Computed values

| compound | symmetry | system | theory | remark | formation energy from the elements [eV/atom] | experiment |
|---|---|---|---|---|---|---|
| Ge6TeS5 | - | sheet | DFT (PBE) | - | -0.2 | - |
| wurtzite ZnSe | P6_3mc, hexagonal | - | PET-OMat-S+D3(BJ) (machine-learned potential) | - | -0.7 | ZnSe (F-43m): formation enthalpy -163 kJ/mol |
| ordered Hf0.5Zr0.5O2 | P2_1, monoclinic | - | DFT (PBE) | doubtful: it includes the strain energy of another functional's geometry | -3.5 | - |
| SrCuFeO3 | Amm2, orthorhombic | - | DFT (PBEsol) | - | -1.5 | - |
| ordered Hf0.25Zr0.5Ti0.25Se2 | P2/m, monoclinic | sheet, 1 monolayer | DFT-LDA | doubtful: it includes the strain energy of another functional's geometry | -1.3 | - |
| YZrB4 | Immm, orthorhombic | - | SevenNet-0 (machine-learned potential) | - | -0.8 | - |
| MnNbC2 | P6_3/mmc, hexagonal | - | DFT (PBEsol) | - | 0.0 | - |
| ordered GaTe0.5Se0.25S0.25 | Cm, monoclinic | - | rev-vdW-DF2 | - | -0.4 | - |
| wurtzite InN | P63mc | - | DFT (PBE) | doubtful: it includes the strain energy of another functional's geometry | 0.1 | formation enthalpy -4.6 kcal/mol, or -0.0997 eV/atom (wurtzite, 298 K) |
| NaSbSeTe | R3m | - | DFT (PBEsol) | - | -0.5 | - |
| Hf4Nb2CN5 | P-3m1 | - | DFT (PBE) | - | -1.4 | - |
| rock-salt TiN | - | - | MACE-MPA-0 (machine-learned potential) | - | -1.8 | formation enthalpy -338.1 kJ/mol (298 K) |
| NaLaZn3CdP4 | Pm | - | PET-MAD-S 1.6 (machine-learned potential) | - | -0.7 | - |
| ordered LiMgAs0.25P0.75 | P-43m, cubic | - | PBEsol+D3(BJ) | doubtful: it includes the strain energy of another functional's geometry | -0.8 | - |
| Hf4ZrSe10 | C2/m | - | MACE-MPA-0+D3(BJ) (machine-learned potential) | - | -1.4 | - |
| AgSiF6 | P-1, triclinic | sheet, 1 monolayer | PBE+D3 | doubtful: it includes the strain energy of another functional's geometry | -2.2 | - |
| Mg6Te5Se | P31m | - | r2SCAN+D3(BJ) | - | -1.1 | - |
| HfNbW2C3 | R3m, rhombohedral | - | DFT (PBE) | - | -0.4 | - |
| MnNiAlSi | F-43m, cubic | - | MACE-MPA-0 (machine-learned potential) | - | -0.4 | - |
| PbSnI6 | R3, rhombohedral | - | DFT-LDA | doubtful: it includes the strain energy of another functional's geometry | -0.8 | - |
| HfSnSO3 | Cm, monoclinic | - | DFT (PBE) | - | -2.0 | - |
| Sr2MgMoO6 | I4/m | - | DFT (PBEsol) | - | -2.8 | - |
| CuSnO2 | P4mm, tetragonal | sheet, 1 monolayer | MACE-MPA-0 (machine-learned potential) | doubtful: it includes the strain energy of another functional's geometry | -1.0 | - |
| Al7P3Sb3As | P1 | - | PET-OMat-S (machine-learned potential) | - | -0.4 | - |